Calculated properties

compound, symmetry, system, method, volume [Å³ per atom], experiment
rock-salt HfB, -, -, DFT-PBEsol, 13.7, -
CuPt-ordered In0.5Ga0.5As, R3m, -, DFT-PBE, 26.7, -
InZnScO4, R3m, -, MACE-MPA-0 (machine-learned potential), 13.1, -
BaSrTi2O6, R3m, +2% biaxial strain in the (0001) plane, r2SCAN+D3(BJ)-ATM, 12.8, -
SnLi2F6, P-31m, -, DFT-r2SCAN, 10.6, -
Hf6C5, C2/m, "biaxial ε∥ = +2.4%, (001) plane", DFT-PBEsol, 13.9, -
Sn2GePb, Pmm2, -, PET-MAD-S 1.6 (machine-learned potential), 33.9, -
Mg2AsCl, P3m1, "biaxial ε∥ = +1.2%, (0001) plane", PBE+D3(BJ), 23.2, -
NbZrSr2O6, P4/mmm, P = 8 GPa, DFT-PBE, 13.4, -
MgZn3O4, Cm, +1% uniaxial strain along [001], DFT-PBEsol, 11.9, -
B1 PbTe, -, +1.5% axial strain in the [111] direction, CHGNet 0.3.0 (machine-learned potential), 35.6, "unstrained PbTe (Fm-3m): volume 33.36 Å³/atom (120 K, diffraction)"
TiS, P6_3/mmc, -0.8% axial strain in the [0001] direction, PET-OMat-S (machine-learned potential), 14.7, unstrained TiS (P63/mmc): volume 15.18 Å³/atom (diffraction)
zinc-blende AlP, -, "biaxial ε∥ = -2.4%, (110) plane", SevenNet-l3i5+D3(BJ) (machine-learned potential), 19.6, -
thortveitite-type In2Ge2O7, -, P = 3 GPa, PET-MAD-S 1.6+D3(BJ) (machine-learned potential), 12.6, In2Ge2O7 (C2/m) at ambient pressure: volume 12.54 Å³/atom (diffraction)
Y3Co8Sn4, P63mc, -, DFT-PBE, 17.1, -
SnBi2PbO6, P4/mmm, -, SevenNet-0 (machine-learned potential), 16.6, -